Ag11V6O26 (space group P-1, triclinic) / r2SCAN+U / calculated minimum vertical gap between the valence and conduction bands 0.45 eV / bandgap calculated with spin–orbit coupling (SOC) 0.42 eV
Na3Zn2SbO6(1 3 1) surface (space group C2/m, monoclinic) / r²SCAN / E_surf 0.82 J/m²
baddeleyite (zirconium dioxide) / AMSET without the carriers' screening of phonons (r2SCAN's bands fitted to HSE06's, with spin-orbit coupling) / fraction of electron scattering due to polar phonons in the pure crystal at 900 K 98 % / ratio of the maximum n-type power factor along the best axis to the worst-axis power factor at the same carrier concentration (AMSET, 900 K) 2.4 / AMSET-calculated best-axis power factor (PF) at 900 K, maximized over electron concentration 6.1 μW/(cm K²) / electron conductivity σ_n at 900 K (10¹⁹ electrons/cm³, AMSET) 2 S/cm / AMSET carrier mobility at an n-type doping level of 10¹⁹ cm⁻³ and T = 900 K 1 cm² V⁻¹ s⁻¹
SbSe2 (space group Cmc21, orthorhombic) / AMSET without the carriers' screening of phonons (r2SCAN's bands fitted to HSE06's, with spin-orbit coupling) / AMSET-calculated electron mobility μ_e at 600 K 40 cm² V⁻¹ s⁻¹ / peak n-type thermoelectric power factor S²σ at 600 K from AMSET 22.8 μW/(cm K²) / Seebeck coefficient calculated with AMSET at 600 K and an electron concentration of 10¹⁹ cm⁻³ -372 μV/K / maximum n-type thermoelectric figure of merit at 600 K for an assumed κ_L 0.77 / second-best-axis μ_n at 600 K computed with AMSET 30 cm² V⁻¹ s⁻¹ / electron POP scattering rate at 600 K (undoped crystal) 133.1 per ps
In3AsSe2S (space group Pmn21, orthorhombic) / r2SCAN+rVV10 / enthalpy of formation -0.57 eV per atom
K2NiO2 (space group I4/mmm, tetragonal) / r2SCAN+U / volume per atom 19.7 Å³/atom [experimental value: volume = 20.06 Å³/atom (diffraction)]
K2LiAlAs2 (space group Ibam, orthorhombic) / r2SCAN+rVV10, Reuss's bound at 300 K / r2SCAN Reuss-averaged bulk modulus at 300 K 27.0 GPa
Ca6VO8 (space group Fm-3m, cubic) / r2SCAN+U (remark: the magnetic order is undecided) / net magnetic moment μ 0.07 μ_B/atom